Calculated properties

| Crystal | Space group | System | lab value | Method | Remark | Result |
|---|---|---|---|---|---|---|
| barium lanthanum copper telluride (BaLaCuTe3) | Pnma | - | - | DFT (r2SCAN) | - | ΔEf -1.53 eV/atom |
| Rb2ZnI4 | P21/m | (011) surface | - | DFT (r2SCAN) | - | surface energy 0.07 J m⁻² |
| intermetallic V2W(01-12) slab | P-3m1 | - | - | DFT (r2SCAN) | - | surface energy 3.17 J m⁻² |
| Na3Ca12Bi4Se3Br9(310) slab | Pm-3n | - | - | DFT (r2SCAN) | may be polar | surface energy 0.46 J m⁻² |
| Sr8Bi3SbTe2 | Pm | - | - | r2SCAN+rVV10 | - | calculated density 5.01 g/cc; formation energy with respect to competing phases 126 meV/atom; cohesive energy 3.52 eV/atom |
| calcium palladium arsenide (CaPd2As2) | Pccn | - | - | DFT (r2SCAN) | - | magnetization M 0.00 μB per atom |
| TlGa2(BO3)3 | C2/c | - | - | r2SCAN+rVV10 | - | ΔEf -2.16 eV/atom |
| bismuth aluminum tin oxide (BiAlSn6O16) | P2 | (100) surface plane | - | DFT (r2SCAN) | - | E_ads(H) on an anion -1.74 eV |
| nickel copper germanide (NiCu4Ge) | P21/m | (001) surface plane | - | DFT (r2SCAN) | on (001), with the saddle 0.06 eV below the gas | dissociative adsorption barrier of gas-phase H2 (r2SCAN) 0 eV |
| intermetallic Sc3Zr2Ni5Sn5 | Imm2 | - | - | DFT (r2SCAN) | - | volume per atom 19.2 Å3/atom |
| InNbO3 | R-3 | - | - | G0W0@r2SCAN | - | quasi-particle gap from single-shot GW 1.64 eV |
| Na4BeGaGe4O12(OH) | P1 | - | - | DFT (r2SCAN) | - | ΔEf -1.95 eV/atom |
| Ge2O3 | R-3c | - | - | hybrid DFT (HSE06) | - | theoretical direct band gap 3.59 eV; theoretical band gap with SOC 3.59 eV |
| calcium yttrium sulfide (Ca3Y2S6) | C2/m | neutral S vacancy | - | DFT (r2SCAN) | - | change in net magnetic moment per vacancy 0.00 μ_B |
| W4C3O2 | R-3m | (11-23) surface | - | DFT (r2SCAN) | - | workfunction 4.77 eV |
| aluminium phosphide (AlP) | Pm-3n | - | - | hybrid DFT (HSE06) | - | magnetization M 0.00 μB per atom |
| Al8SnO14 | C2/m | - | - | hybrid DFT (HSE06) | - | theoretical Eg 4.62 eV |
| Fe3Al3Si2 | Pnna | - | - | DFT (r2SCAN) | - | ΔEf -0.17 eV/atom |
| lithium protactinium tantalum oxide (LiPa2TaO8) | C2221 | - | - | DFT (r2SCAN) | - | ΔEf -3.42 eV/atom |
| C15 LaIr2 | - | - | volume 18.92 Å³/atom (diffraction) | revTPSS | - | volume per atom 18.6 Å3/atom |
| magnesium cadmium oxide (Mg2CdO3) | C2/m | - | - | r2SCAN+rVV10 | - | K0 161 GPa |
| indium protactinium oxide (InPa3O8) | R-3m | - | - | r2SCAN+rVV10 | - | magnetization M 0.00 μB per atom |
| Cu3Mg16O19 | P1 | - | - | r2SCAN+U | the magnetic order is undecided | largest site-resolved magnetic moment 0.69 μ_B; E(lowest non-FM order) − E(FM) 0.0 meV per magnetic atom |
| dysprosium aluminum carbide (DyAl3C3) | P63/mmc | - | - | hybrid DFT (HSE06) | 4f levels left out | theoretical Eg 0.48 eV |